First-principles data

MACE-MPA-0 (machine-learned potential) run on Zr3GeO8 (P-43m) finished: bulk modulus = 230 GPa
GW (G₀W₀@PBE) run on cubic AlLaO₃ (Pm-3m) finished: theoretical smallest direct gap = 4.971 eV [experiment: AlLaO3 (R-3c): band gap 5.6 eV (single crystal, optical measurement)]
GFN1-xTB (tight binding) run on In₈P₇As (R3), under uniaxial strain of -3.6% in the [0001] direction, other dimensions fixed finished: energy relative to the unstrained cell = 11.66 meV/atom, uniaxial stress, positive in tension = -4.355 GPa
MACE-MPA-0 (machine-learned potential) run on Al5InGa2Sb2As6 (Pm), +2% uniaxial strain along [010] finished: volume = 25.8 Å³ per atom
PBEsol run on Ga₂In₅PAs₆ (R3m), biaxial ε∥ = +1.5%, (0001) plane finished: strain normal to the (0001) plane = -0.847 %
PBEsol run on ZnCdGe₂O₆ (R3) finished: volume = 10.7 Å³ per atom
LDA run on Ni₂CoFeB₂ (Fmm2), [100], [010] shear strain component = +0.75% finished: density of states within about 0.2 eV of the Fermi level = 0.874 states/eV per atom, spin polarisation near the Fermi level = -40.51 %, largest spin moment on one atom = 2.224 μB
PBEsol run on InCuBr₄ (R-3m) finished: energy of formation = -0.53 eV per atom
LDA run on GaTe, two-dimensional structure finished: ionization potential = 5.53 eV
PW91 run on CoIr₃ (Cmmm), biaxial ε∥ = +2.25%, (001) plane finished: density of states within about 0.4 eV of the Fermi level = 1.226 states/eV per atom, largest spin moment on one atom = 1.514 μB
r2SCAN run on AuScGe (P6₃mc), biaxial ε∥ = +3%, (11-20) plane finished: lattice constant a = 4.394 Å, lattice constant c = 7.123 Å, density = 9.035 g/cm³, mean distance to the nearest neighbour = 2.691 Å, shortest distance from Ge to its first shell of neighbours = 2.611 Å, longest distance from Ge to its first shell of neighbours = 3.437 Å [experiment: unstrained AuScGe (P63mc): a = 4.308, c = 6.846 Å (diffraction)]
PBE+D3(BJ) run on CdI2-type HfSe₂, at a pressure of 1 GPa finished: change in volume = -2.608 %
PET-MAD-S 1.6 (machine-learned potential) run on TiAg₂Cs₂S₄ (P4₂/mcm) finished: energy of formation = -1.21 eV per atom
WC run on CuPTe₂ (R3m), at a pressure of 4 GPa (remark: doubtful: it relaxed to a cell whose proportions differ from the given one's by over 8%) finished: theoretical band gap = 0.00 eV
PET-OMat-S (machine-learned potential) run on Pb₇S₄Se₃ (R3m) finished: shear modulus (Hill average) = 24.71 GPa, Young's modulus (Hill average) = 63.23 GPa, energy relative to the R-3m order with 29% unlike pairs = -0.024 meV/atom
PBEsol run on Mo₂NbSe₄ (C2/m) finished: volume = 18.3 Å³ per atom
PBE run on GaAlS3 (C2/m) finished: mean electron mass = 0.17 electron masses
PBEsol run on InSc₂YN₄ (I-4m2), uniaxial strain ε = -1% along [001] (remark: without LO-TO splitting) finished: top optical phonon = 534 cm⁻¹
PBE+D3(BJ) run on Ga4TeSe3 (P3m1), +1.5% uniaxial strain along [1-100] finished: mean electron mass = 0.08 electron masses
PBEsol run on Fe2MnPt3Ni2 (Cmmm) finished: volume = 12.8 Å³ per atom
optB88-vdW run on AuCuSn2 (P-3m1), +3% uniaxial strain along [0001], other dimensions held finished: density of states within about 0.2 eV of the Fermi level = 0.355 states/eV per atom, mean Fermi velocity = 10.87 10⁵ m/s, uniaxial stress, positive in tension = 3.488 GPa
PBE+U run on MnZn4S5 (P3m1), P3m1 order with 20% unlike pairs finished: net moment = 0.50 μB per atom
PBEsol run on Co6GaAl (P4/mmm), at 1.5 GPa finished: volume = 10.9 Å³ per atom
PBE+D3(BJ) run on Si5C3Ge2 (I-4m2) finished: volume = 13.7 Å³ per atom
PBEsol run on Sr2PbNbO6 (Fm-3m) finished: energy of formation = -2.36 eV per atom
PBE run on Al₃Ga₅N₈ (Cm) finished: theoretical smallest direct gap = 2.683 eV
LDA run on AlGaIn₄Sb₆ (P3m1) (remark: doubtful: it includes the strain energy of another functional's geometry) finished: energy of formation = -0.08 eV per atom
mBJ+SOC run on HgCd₃S₂Se₂ (Pmm2) finished: theoretical band gap = 1.53 eV
PBE+D3(BJ) run on Mo₂W₂Se₇Te (P3m1), biaxial ε∥ = -3%, (0001) plane finished: mean electron mass = 0.42 electron masses
r2SCAN run on C16 NiZr₂ (I4/mcm) finished: volume = 18.3 Å³ per atom [experiment: volume 18.47 Å³/atom (diffraction)]
LDA run on MgZnGe2O6 (R3) finished: lattice constant a = 4.926 Å, lattice constant c = 13.65 Å, density = 5.747 g/cm³, mean distance to the nearest neighbour = 1.890 Å
PBE run on wurtzite BP (P63mc), +1.5% uniaxial strain along [11-20] finished: lowest optical phonon at the zone centre (negative if imaginary) = 213.9 cm⁻¹